DFT results

At the PET-MAD-S 1.6 (machine-learned potential) level, Hf1 Mo1 N2 (space group P$\bar{6}$m2, #187) shows a lowest optical-branch frequency at the BZ center (negative for an imaginary mode) of -131.6 1/cm.
At the GW (G₀W₀@PBE) level, ordered W$_{0.5}$Mo$_{0.5}$S$_{2}$ (space group P$\bar{6}$m2, #187) ((0001) biaxial strain, ε = +2%) shows a calculated VBM–CBM gap of 1.0 eV. In the lab, unstrained W0.5Mo0.5S2 (alloy, P63/mmc) shows a band gap of 1.4 eV (photoluminescence at ambient conditions).
At the LDA level, C3 Nb2 Si1 Ta2 (space group R3m, #160) (-1.5% [0001] uniaxial strain) shows a calculated VBM–CBM gap of 0.0 eV.
At the WC level, O2 Sn1 (space group P6$_{3}$/mmc, #194) shows a calculated lowest direct bandgap of 0.857 eV. In experiments on O2 Sn1 (P42/mnm), the band gap is 3.5 eV (approximate).
At the PBEsol level, fluorite-type PtAl$_{2}$ ((001) biaxial strain, ε = +1%) shows a volume per atom of 17 Å^3/atom. Experimentally, unstrained PtAl2 (Fm-3m) has a volume of 17.20 Å³/atom (diffraction).
According to PBE, CaSrCrBiSe6 (space group F-43m) has a near-Fermi-level density of states (DOS, window half-width ≈ 0.2 eV) of 0.823 states/eV per atom, a spin polarization P close to the Fermi level of 44.96 % and a largest atomic spin magnetic moment of 2.564 μ_B.
According to r2SCAN+rVV10, Mo1 S4 Sn1 (space group P$\bar{6}$m2, #187) ((0001) biaxial strain, ε = +1.5%) has a volume per atom of 21 Å^3/atom.
At the r2SCAN level, O4 Ru1 Ti1 (space group Cmmm, #65) shows a near-Fermi-level density of states (DOS, window half-width ≈ 0.2 eV) of 0.392 states/eV per atom, a spin polarization P close to the Fermi level of -90.38 % and a largest atomic spin magnetic moment of 1.143 μ_B.
According to PBE, Ge1 N4 Si2 (space group Cc, #9) (-0.5% [010] uniaxial strain) has a longest Si bond length in the first coordination shell of 1.785 Å and a mean ε$_{trans}$ of 0.127 %.
According to MACE-MPA-0 (machine-learned potential), Os4GeSi3 (space group R3) (-3% biaxial strain in the (11-20) plane) has a volume per atom of 13 Å^3/atom.
At the PBE level, AlSb (space group F-43m) shows a bulk modulus of 49 GPa. When AlSb (F-43m) is measured, the bulk modulus is 58.2 GPa (zincblende).
At the PBE+D3(BJ) level, LuTlPI (space group R3m) (-3.6% biaxial strain in the (0001) plane) shows an E$_{strained}$ − E$_{unstrained}$ of 20.68 meV per atom and an average in-plane stress (σ$_{xx}$ + σ$_{yy}$)/2 (tensile > 0) of -3.224 GPa.
At the SevenNet-0 (machine-learned potential) level, Hg1 Mn4 Pb1 (space group P$\bar{6}$m2, #187) ((10$\bar{1}$0) biaxial strain, ε = -2.4%) shows a volume per atom of 18 Å^3/atom.
At the r2SCAN level, ordered Sn$_{0.8}$Ge$_{0.2}$S$_{0.2}$Te$_{0.8}$ (space group R3m, #160) (remark: doubtful: it includes the strain energy of another functional's geometry) shows a formation energy of -0.2 eV atom⁻¹.
At the r2SCAN level, Mg4 O16 V6 W1 (space group I$\bar{4}$3m, #217) shows a largest atomic spin magnetic moment of 1.870 μ_B.
At the MACE-MPA-0 (machine-learned potential) level, L12 AlPt$_{3}$ shows a volume per atom of 15 Å^3/atom.